Calculations on the (100) surface of NaAg4Cl5 (I4/mmm) (3.9 Å film) with DFT (r2SCAN) yield a theoretical band gap of 2.47 eV.
Calculations on B5As3Sb2 (C2) with DFT (PBEsol) yield a volume of 15.1 Å³/atom.
Calculations on RhAsTe (Pca2_1) with DFT (PBEsol) yield a hole mass (harmonic mean over directions) of 0.276 m_e, a shear modulus (Hill average) of 80.12 GPa, a Young's modulus (Hill average) of 200.7 GPa, a Poisson's ratio (Hill average) of 0.253 and a longitudinal speed of sound in a polycrystal of 5.277 km/s.
Calculations on Au2Cu3 (I4/mmm) with rMS-RPBEl (remark: doubtful: it includes the strain energy of another functional's geometry) yield a formation energy of -0.05 eV/atom.
Calculations on Sr2NiPt3SiGe3 (P-4m2) with MACE-MPA-0 (machine-learned potential) yield a volume of 19.3 Å³/atom.
With DFT (LDA), we obtain for Lu_Nb (6-fold site) in Nb3B2 (P4/mbm) (dopant: Lu, 16.7%) a density of states within about 0.4 eV of the Fermi level of 0.501 states/eV per atom.
With hybrid DFT (HSE06), we obtain for Nb_Zn in chalcopyrite zinc silicon arsenide (I-42d) (dopant: Nb, 10%) (remark: doubtful) a theoretical widest gap near the Fermi level of 0.607 eV. In the lab, undoped ZnSiAs2 (I-42d) shows a band gap of 1.7 eV.
Calculations on V_Zn[0] in Cd3ZnO4 (Cmmm) (32-atom supercell, referenced to the pure elements) with r2SCAN+D3(BJ)-ATM (remark: doubtful: it includes the strain energy of another functional's geometry) yield a formation energy of 4.64 eV.
With hybrid DFT (HSE06), we obtain for the (11-20) surface of SrVZnF6 (P312) (5.4 Å film) a mean distance to the nearest neighbour of 2.010 Å, a distance between the film's outermost nuclei of 4.396 Å and a shortest distance between two atoms of 1.866 Å.
With DFT (PBEsol), we obtain for thortveitite (scandium disilicate) (C2/m) a static dielectric constant of 10.4.
Calculations on D1a WNi4 with vdW-DF3-opt1 yield a density of states within about 0.4 eV of the Fermi level of 0.999 states/eV per atom.
Calculations on a neutral Pt vacancy (site 2 of 2) in TaPt2S3Se3 (P3m1) (36-atom cell, from the pure elements) with r2SCAN+D3(BJ) yield a formation energy of 3.68 eV.
With hybrid DFT (HSE06), we obtain for PdAu3In2 (C2/m) (remark: doubtful: it includes the strain energy of another functional's geometry) a formation energy of -0.26 eV/atom.
Calculations on Sn_Ge[0] (next to 6 Se) in Sn3Ge3Se5Te (P1) (36-atom supercell, referenced to the pure elements) with DFT (r2SCAN) yield a formation energy of -0.51 eV.
With DFT (r2SCAN), we obtain for La3Ir(100) (Pnma) (3.7-Å-thick slab) a surface energy of 1.03 J/m2.
Calculations on the (010) surface of Sn3GeSe4 (P2/c) (16.6 Å film) with HISS (remark: doubtful: it includes the strain energy of another functional's geometry) yield a surface energy of -0.01 J/m2.
With optB88-vdW, we obtain for Sb_Se in tetragonal copper cadmium germanium selenide (1 of 16 replaced) (remark: doubtful: it includes the strain energy of another functional's geometry) a substitution energy of 1.21 eV.
With MACE-MPA-0 (machine-learned potential), we obtain for Hf2NbSb (P4/mmm) a shear modulus (Hill average) of 61.50 GPa, a Young's modulus (Hill average) of 159.3 GPa, an elastic constant C11 of 201.6 GPa, an elastic constant C12 of 102.7 GPa, an elastic constant C13 of 78.73 GPa and an elastic constant C33 of 242.5 GPa.
Calculations on Al_Ti[0] in TiPtAl (P6_3/mmc) (periodic cell with 36 atoms) with OFR2 yield a density of states within about 0.4 eV of the Fermi level of 0.699 states/eV per atom.
Calculations on TaPd2 (I4/mmm) with HSEsol yield a density of states within about 0.2 eV of the Fermi level of 0.320 states/eV per atom and a mean Fermi velocity of 5.948 10⁵ m/s.
Calculations on Sr2Ga3(001) (Cmcm) (10.8-Å-thick slab) with hybrid DFT (HSE06) yield a density of states within about 0.2 eV of the Fermi level of 0.414 states/eV per atom.
With hybrid DFT (HSE06), we obtain for Vac_O[0] (site 1 of 4) in MnVP2O8F2 (P-1) (28-atom supercell, referenced to the pure elements) a formation energy of 0.95 eV.
Calculations on Li_Al (site 1 of 3) in TiAl2 (Cmmm) (1 of 24 replaced) with r2SCAN+rVV10 (remark: doubtful: it includes the strain energy of another functional's geometry) yield a substitution energy of 0.84 eV.
Calculations on Ca_Sr[0] in Sr2CaGa2Ge2 (Immm) (35-atom supercell, referenced to the pure elements) with DFT (r2SCAN) yield a formation energy of -0.02 eV.
With PET-OMAD-S (machine-learned potential), we obtain for Ta2V3Cu (R-3m) a volume of 14.2 Å³/atom.
Calculations on MgCdS2(11-20) (R3m) (8.1-Å-thick slab) with hybrid DFT (HSE06) yield a theoretical smallest direct gap of 3.294 eV.
With WC, we obtain for V_Mo[0] (site 3 of 3) in Nb3Mo9Al4 (P-4m2) (periodic cell with 32 atoms) a density of states within about 0.4 eV of the Fermi level of 0.700 states/eV per atom.
Calculations on Mn2Ga (Fmmm) with PBEsol+DMFT yield a largest lasting moment of a d shell in the paramagnet of 3.498 μB and a largest instantaneous moment of a d shell of 3.653 μB.
Calculations on SnSi3CGe3(11-20) (R3m) (5.7-Å-thick slab) with DFT (r2SCAN) yield a surface energy of 1.26 J/m2.
Calculations on Mg3La4Co2 (P2/m) with MS-PBEl yield a density of states within about 0.4 eV of the Fermi level of 0.905 states/eV per atom.
Calculations on Zn_Al in Co2FeAl (Fm-3m) (1 of 8 replaced) with PBEsol+DMFT yield a largest lasting moment of a d shell in the paramagnet of 2.561 μB and a largest instantaneous moment of a d shell of 2.772 μB.
Calculations on H_i[0] in MgMnBi2S4Cl2 (C2/m) (periodic cell with 30 atoms) with r2SCAN+rVV10 (remark: not the ground state) yield a net spin moment of the cell of 14 μB and a largest spin moment on one atom of 4.465 μB.